| Compound | Space group | System | Functional | Remark | Result | measured |
|---|---|---|---|---|---|---|
| half-Heusler ScAuSn | #216 | - | MACE-MPA-0 (machine-learned potential) | - | volume per atom 23.2 Å3/atom | volume 22.04 Å³/atom (diffraction) |
| LuScSi2O7 | #5 | at a pressure of 8 GPa | TPSS | - | volume per atom 11.4 Å3/atom | - |
| Pb2SeTe | - | sheet | rev-vdW-DF2 | - | electron affinity χ 3.71 eV | - |
| TiCoGa5 | #123 | - | WC | - | D(E) averaged from about 0.2 eV below to about 0.2 eV above EF 0.441 states/eV per atom | - |
| Cd2MgS2Se | P3m1 | - | PET-OMAD-S (machine-learned potential) | - | bulk elastic modulus 55 GPa | - |
| Ti2HF | #115 | - | r2SCAN | - | computed E_gap 0.00 eV | - |
| ScTiFeCo3 | P63/mmc | - | PBE | - | max. atomic spin moment ms 2.070 μB | - |
| WS3 | P4/nmm | at 6 GPa | PET-OMat-S+D3(BJ) (machine-learned potential) | - | volume per atom 23.8 Å3/atom | - |
| AgInAsI | #160 | (11-20) plane strained biaxially by -4.5% | SevenNet-l3i5 (machine-learned potential) | - | strain-induced change in total energy 23.58 meV atom⁻¹; mean in-plane stress (negative in compression) -2.487 GPa | - |
| InSb3Se2Te4 | #6 | - | PBEsol+D3(BJ) | doubtful: it includes the strain energy of another functional's geometry | formation energy -0.18 eV/atom | - |
| MgCoV2O7 | #5 | - | PBE+U | - | formation energy -2.35 eV/atom | - |
| MnFeCo2Pt2Ni2 | P4/mmm | +2.4% biaxial strain in the (001) plane, other dimensions held | PBE | - | mean NN distance 2.556 Å; minimum first-shell coordination distance d_min of Mn 2.578 Å; maximum first-shell Mn–neighbour separation r_max 2.734 Å | - |
| FePd | #187 | - | MACE-MPA-0 (machine-learned potential) | without LO-TO splitting | highest-frequency Γ mode without LO–TO splitting 227 cm^-1 | - |
| MnCoB2 | #31 | under uniaxial strain of -0.5% in the [100] direction | PET-OMat-S (machine-learned potential) | - | volume per atom 8.0 Å3/atom | - |
| TaCu | Pm-3m | started as P4/mmm | PBE | doubtful | D(E) averaged from about 0.2 eV below to about 0.2 eV above EF 0.477 states/eV per atom; average band velocity magnitude at EF 3.456 10⁵ m/s | - |
| Sr2HfTiO6 | #25 | - | PBE | doubtful: it includes the strain energy of another functional's geometry | formation energy -3.27 eV/atom | - |
| AlBN2 | #156 | at a pressure of 20 GPa | r2SCAN | doubtful | effective mass of electrons 0.65 m₀ | - |
| TaTe2 | - | sheet, +3% biaxial strain in its plane | LDA | - | mean NN distance 2.780 Å; geometric thickness (center to center of the outermost atoms) 3.550 Å; minimum first-shell coordination distance d_min of Ta 2.780 Å; maximum first-shell Ta–neighbour separation r_max 2.780 Å | - |
| ZrTiN2 | #59 | - | PBE | - | volume per atom 10.9 Å3/atom | - |
| Ba2HfZrS6 | P-3m1 | - | RPBE | doubtful: it includes the strain energy of another functional's geometry | formation energy -1.70 eV/atom | - |
| Ge3Si2 | #166 | (0001) plane strained biaxially by +2.4% | PET-OMAD-S (machine-learned potential) | - | strain-induced change in total energy 12.25 meV atom⁻¹; mean in-plane stress (negative in compression) 3.690 GPa | - |
| Ti4MoCN4 | #160 | - | SCAN | - | D(E) averaged from about 0.2 eV below to about 0.2 eV above EF 0.405 states/eV per atom | - |
| Mn2TlS2 | #139 | - | PET-OMat-S (machine-learned potential) | doubtful: it relaxed to a cell whose proportions differ from the given one's by over 8% | polycrystalline shear modulus in the Voigt-Reuss-Hill approximation 16.08 GPa; Young's modulus (Voigt–Reuss–Hill average) 41.63 GPa; elastic stiffness constant C11 96.88 GPa; elastic stiffness constant C12 60.55 GPa; elastic stiffness constant C13 24.88 GPa; elastic stiffness constant C33 19.76 GPa | - |
| GeSSe | #12 | - | PBE+D3(BJ) | - | D(E) averaged from about 0.2 eV below to about 0.2 eV above EF 0.119 states/eV per atom | - |